{"compound": "ordered Ge0.1875Si0.8125", "space_group": "Cm", "method": "GGA-PBEsol", "calculated widest gap in the density of states around EF [eV]": 0.385, "calculated electronic gap between occupied and empty levels [eV]": 0.385}
{"compound": "1T-hafnium disulphide", "space_group": "P-3m1", "system": "under +3% of biaxial strain in the (0001) plane", "method": "HSE03", "calculated widest gap in the density of states around EF [eV]": 1.573, "calculated electronic gap between occupied and empty levels [eV]": 1.573, "experimental value": "unstrained HfS2 (P-3m1): band gap = 1.96 eV"}
{"compound": "In3Ga2AlN6", "space_group": "Cm", "method": "HSE", "calculated widest gap in the density of states around EF [eV]": 1.801, "calculated electronic gap between occupied and empty levels [eV]": 1.801}
{"compound": "ordered In1.5Al0.5S3", "space_group": "R3", "system": "Sn-for-In substitution (Sn_In) (site 1 of 3), 1 in 9", "method": "r²SCAN", "remark": "doubtful: the moment doesn't fit the electron count, so bands are partly filled on this k-mesh", "calculated widest gap in the density of states around EF [eV]": 0.933, "calculated electronic gap between occupied and empty levels [eV]": 0.000}
{"compound": "half-Heusler LuNiBi", "method": "r²SCAN", "calculated widest gap in the density of states around EF [eV]": 0.209, "calculated electronic gap between occupied and empty levels [eV]": 0.209}
{"compound": "rock-salt zinc(II) oxide", "system": "H-for-O substitution (H_O), 12.5% H", "method": "PBE+U", "calculated widest gap in the density of states around EF [eV]": 2.997, "calculated electronic gap between occupied and empty levels [eV]": 0.000, "experimental value": "undoped ZnO (P63mc): band gap = 3.4 eV (0 K)"}
{"compound": "ordered SiAs0.5P0.5", "system": "neutral As-site vacancy (V_As) (site 3 of 3) in a sheet, 36-atom cell", "method": "HSE03", "remark": "doubtful", "calculated widest gap in the density of states around EF [eV]": 0.500, "calculated electronic gap between occupied and empty levels [eV]": 0.500, "net spin magnetic moment per cell [Bohr magnetons]": 1}
{"compound": "manganese aluminum oxide spinel", "space_group": "Fd-3m", "method": "HSE", "calculated widest gap in the density of states around EF [eV]": 4.634, "calculated electronic gap between occupied and empty levels [eV]": 4.634, "largest local spin magnetic moment μ_spin [Bohr magnetons]": 4.506, "experimental value": "ordered moment = 3.58 μB (spinel, for Mn, 4.2 K, tetrahedral site, inversion 0.042, not corrected for inversion, neutron diffraction)"}
{"compound": "tantalum(V) oxide", "space_group": "Cmmm", "system": "Cl-for-O substitution (Cl_O) (site 1 of 3), 20% Cl", "method": "TPSS", "calculated widest gap in the density of states around EF [eV]": 2.572, "calculated electronic gap between occupied and empty levels [eV]": 0.000, "experimental value": "undoped Ta2O5 (Amm2): band gap = 4.0 eV (powder, diffuse reflectance)"}
{"compound": "YIn2GaN4", "space_group": "Cm", "method": "HSEsol", "calculated widest gap in the density of states around EF [eV]": 1.424, "calculated electronic gap between occupied and empty levels [eV]": 1.424}
{"compound": "BAl3P2As2", "space_group": "P3m1", "system": "Zn substituting for B, 1 in 4", "method": "r²SCAN", "calculated widest gap in the density of states around EF [eV]": 0.631, "calculated electronic gap between occupied and empty levels [eV]": 0.000}
{"compound": "ordered AlAs0.75P0.25", "space_group": "P-43m", "system": "neutral As self-interstitial (As_i), 64-atom cell", "method": "GGA-PBEsol", "calculated widest gap in the density of states around EF [eV]": 0.217, "calculated electronic gap between occupied and empty levels [eV]": 0.118}